Simulation summary

MnTl₃Cl₆ (P1̄) was studied in r2SCAN+U+rVV10, where its electrons per atom (filled shells, Tl 6s) equals 1.8, its band centre from the valence band top (filled shells, Tl 6s) equals -3.68 eV, its electrons per atom (filled shells, Tl 6p) equals 0.8, its electrons per atom (filled shells, Mn 3d) equals 5.2, its band centre from the valence band top (filled shells, Mn 3d) equals -3.38 eV and its electrons per atom (filled shells, Cl 3p) equals 5.5.

Within r2SCAN meta-GGA, AgSr₂O₂F (R3̄m) is found to have a bulk over shear modulus of 3.87, a longitudinal sound speed of 4.10 km/s, a transverse sound speed of 1.80 km/s, a mean sound speed of 2.03 km/s, a Debye temperature of 225 K and a minimum lattice thermal conductivity of 0.60 W/(m K).

Ag₄Sr₄Ba₃ (Immm) was studied in r2SCAN meta-GGA, where its resistivity times mean free path along worst axis equals 35.1 ×10⁻¹⁶ Ω m² and its spin polarisation of current equals 0.0 %.

In experiments on C4H4N2O10V4Zn (Cmcm), the volume is 11.54 Å³/atom (223 K, diffraction). C₄H₄N₂O₁₀V₄Zn (Cmcm) was studied in r2SCAN+rVV10, where its volume equals 11.3 Å³ per atom.

Within r2SCAN meta-GGA, Al₆Ni₅ (Immm) is found to have an energy of formation of -0.64 eV per atom.

Within r2SCAN meta-GGA, Ti3Rh2Ir (P4/mmm) is found to have a log moment slope with log volume of 3.42 and a hydrostatic bulk modulus of 210 GPa.

FeCoLaSrO₆ (Cm) was studied in HSE06 hybrid DFT, where its calculated band gap equals 0.88 eV.

Within r2SCAN meta-GGA, CoLu₄B₁₃ (P4/mnc) is found to have a colour CIELAB (L*) of 72, a colour CIELAB (a*) of 0.00, a colour CIELAB (b*) of 9 and a colour CIELAB (C*) of 9.

Within r2SCAN meta-GGA, kagome iron monostannide is found to have a magnetisation of 0.76 T and a spin polarisation at Fermi level of 7 %.

Measurements on MnGe (cubic B20 (FeSi type), P213) find a saturation moment per atom of 1 μB (ceramic, high-field magnetisation). Within r2SCAN meta-GGA, MnGe (manganese monogermanide) (P6₃/mmc) is found to have a net moment of 1.53 μB per atom.

Within r2SCAN meta-GGA, Zn₄Cu₂Pd₃ (C2/m) is found to have a states at the Fermi level of 0.28 per eV per atom.

Zn₄Rh₂Ba₃ (C2/m) was studied in r2SCAN meta-GGA, where its plasma frequency equals 3.34 eV, its rms Fermi velocity equals 4.97 ×10⁵ m/s, its resistivity times mean free path equals 23.2 ×10⁻¹⁶ Ω m², its lowest plasma frequency equals 2.65 eV, its highest plasma frequency equals 3.85 eV and its resistivity times mean free path along best axis equals 18.0 ×10⁻¹⁶ Ω m².

LaCoC (P21/c) was studied in r2SCAN meta-GGA, where its permittivity at 633 nm (ε1) equals 8.7 and its permittivity at 633 nm (ε2) equals 24.

Ga₂Au₇Sr₂ (C2/m) was studied in r2SCAN meta-GGA, where its interband ε2 (3 eV) equals 5.5 and its interband ε2 (5 eV) equals 4.9.

Within r2SCAN meta-GGA, Au₃NiY₂ (Pmm2) is found to have an energy of formation of -0.69 eV per atom.

Pd3PtAu2 (P4/mmm) was studied in HSE06 hybrid DFT, where its calculated band gap equals 0.00 eV.

Within r2SCAN+rVV10, C₁₃H₁₃ClN₄O (P1̄) is found to have a hole mass (at 2° from a) of 3.3 m_e and a hole mass (at 9° from [01−1]) of 17 m_e.

TaCr₂LiO₆ (R3) was studied in r2SCAN+U shifted to the HSE06 gap, where its refractive index at 589 nm (across c) equals 2.19 and its refractive index at 589 nm (along c) equals 2.15.

Within r2SCAN meta-GGA, Sn₂IrNi (P3̄m1) is found to have a states at the Fermi level per eV per atom of its element (Ni 3d) of 0.41, a states at the Fermi level per eV per atom of its element (Ir 5d) of 0.44, a states at the Fermi level per eV per atom of its element (Sn 5s) of 0.053 and a states at the Fermi level per eV per atom of its element (Sn 5p) of 0.31.

V2Pd8Cu (C2/m) was studied in r2SCAN meta-GGA, where its nearest neighbours (V–Pd) equals 2.64 Å and its nearest neighbours (Pd–Cu) equals 2.66 Å.

Within r2SCAN meta-GGA, InZrPt₂ (P6₃/mmc) is found to have a states at the Fermi level of 0.52 per eV per atom.

Within r2SCAN meta-GGA, Au8Zn2Sb (C2/m) is found to have a mean Bader basin volume (Au) of 19.3 Å³, a mean Bader basin volume (Zn) of 11.0 Å³ and a mean Bader basin volume (Sb) of 20.3 Å³.

Within r2SCAN meta-GGA, Mo₂SiP (Imm2) is found to have a mean interband ε2 from 800 to 2500 nm of 17.

Rb2Ce2ScS6 (C2/m) was studied in r2SCAN+rVV10, where its spin polarisation of current equals 100 %.

La3V2N6 (I4/mmm) was studied in r2SCAN meta-GGA, where its absorption of a small sphere in water (400 to 700 nm) equals 10 μm²/μm³ and its absorption of a small sphere in water (700 to 1350 nm) equals 4.0 μm²/μm³.

CuPd₃La₄ (Pmm2) was studied in r2SCAN meta-GGA, where its field gradient Vzz (Cu) equals 3.24 ×10²¹ V/m², its field gradient's asymmetry (Cu) equals 0.67, its quadrupole coupling size (Cu) equals 17.2 MHz and its highest NQR line (Cu) equals 9.25 MHz.

HfDy₂S₅ (Pnma) was studied in HSE06 hybrid DFT (remark: 4f levels left out), where its calculated least direct gap equals 2.00 eV, its calculated band gap with spin-orbit coupling equals 1.96 eV and its calculated least direct gap with spin-orbit coupling equals 1.96 eV.

Within r2SCAN+rVV10, α-tin(II) sulfide (Pnma) is found to have an elastic constant (C11) of 33.3 GPa, an elastic constant (C12) of 28.8 GPa, an elastic constant (C13) of 14.6 GPa, an elastic constant (C22) of 79.7 GPa, an elastic constant (C23) of 25.4 GPa and an elastic constant (C33) of 84.1 GPa.

La2MgPt2 (P4/mbm) was studied in r2SCAN meta-GGA, where its elastic constant (C11) equals 94.4 GPa, its elastic constant (C12) equals 65.9 GPa, its elastic constant (C13) equals 68.5 GPa, its elastic constant (C33) equals 123 GPa, its elastic constant (C44) equals 32.1 GPa and its elastic constant (C66) equals 33.3 GPa.

Within r2SCAN meta-GGA, Rh₅V (Cmmm) is found to have a reflectance (450 nm) of 76 %, a reflectance (550 nm) of 77 %, a reflectance (633 nm) of 77 % and a reflectance (650 nm) of 77 %.

Within r2SCAN meta-GGA, Zr2CuBi3 (P-4m2) is found to have a nearest neighbours (Cu–Bi) of 2.86 Å and a nearest neighbours (Zr–Bi) of 3.02 Å.

Within r2SCAN+rVV10, C₆H₁₆N₂O₇P₂Zn (P1̄) is found to have a distance to the next valence band of 0.09 eV.